Computed values

Within DFT (PBEsol), the (010) surface of marcasite FeTe2 [Pnnm] (12.3 Å film) (remark: doubtful) is found to have a surface energy σ of 1.11 J/m2.
Within PBE0@PBE, ZrSiC₂ [R3m] is found to have a calculated band gap Eg of 2.44 eV.
The (001) face of tin disulfide [Fd3̄m] (slab thickness = 7.9 Å) was studied in DFT (PBE), where its electron affinity equals 5.01 eV. As measured, SnS2 (2H polytype, hexagonal layered, P-3m1) has an electron affinity of 4.16 eV (single crystal, (001) face, 300 K, IPES and XPS secondary electron cut-off).
P substituting for As in Ca4BiAs [I4mm] (1 in 5) was studied in DFT (PBEsol), where its a-axis length equals 4.644 Å, its c-axis lattice parameter equals 16.27 Å, its ⟨d⟩ from the doped site to its 9 NNs equals 3.170 Å and its volume change per atom equals -0.559 %.